Calculated properties

[r²SCAN] ZnS in P3m1, no. 156: volume = 20 Å³/atom [experiment: ZnS (10-layer polytype, P63mc): volume = 19.76 Å³/atom (diffraction)]
[PW91] LaYAl2O6 in Fm-3m: calculated band gap = 3.2 eV
[AM05] rock salt ScS in Fm-3m, no. 225: density of states within about 0.2 eV of the Fermi level = 0.509 states/eV per atom, mean Fermi velocity = 7.526 10⁵ m/s
[GGA-PBE] MgCdZnO3 in P3m1, no. 156, uniaxial strain ε = -0.75% along [1-100]: electron effective mass = 0.19 m_e
[LAK] γ-Si3N4 in Fd-3m, no. 227: calculated band gap = 4.4 eV [experiment: band gap = 5.05 eV (γ, spinel)]
[GGA-PBEsol] hexagonal Ni2In in P63/mmc, no. 194: volume = 14 Å³/atom [experiment: volume = 12.97 Å³/atom (diffraction)]
[PET-OMAD-S (machine-learned potential)] CuPt-ordered In0.5Ga0.5Sb: lowest optical phonon at the zone centre (negative if imaginary) = 37.82 cm⁻¹
[PET-OMat-S (machine-learned potential)] TaSbS5 in I4mm, no. 107 (remark: doubtful: it relaxed to a cell whose proportions differ from the given one's by over 8%): volume = 41 Å³/atom
[GGA-PBE] K2NaCl3 in P-3m1: lattice constant a = 4.330 Å, lattice constant c = 10.71 Å, density = 1.983 g/cm³, mean distance to the nearest neighbour = 3.040 Å, shortest distance from K to its first shell of neighbours = 3.143 Å, longest distance from K to its first shell of neighbours = 3.143 Å
[GGA-PBEsol] ordered Hf0.75Zr0.25O2 in Amm2, no. 38, uniaxial strain ε = -2.4% along [010]: longest distance from Zr to its first shell of neighbours = 2.089 Å, mean transverse strain = 0.867 %
[HSE06@PBE] inverse spinel MgGa2O4 in Imma, -1.6% uniaxial strain along [010]: calculated smallest direct gap = 4.534 eV
[GGA-PBEsol] ordered W0.5Mo0.5Te2, freestanding sheet: mean in-plane Young's modulus of the sheet = 92.35 N/m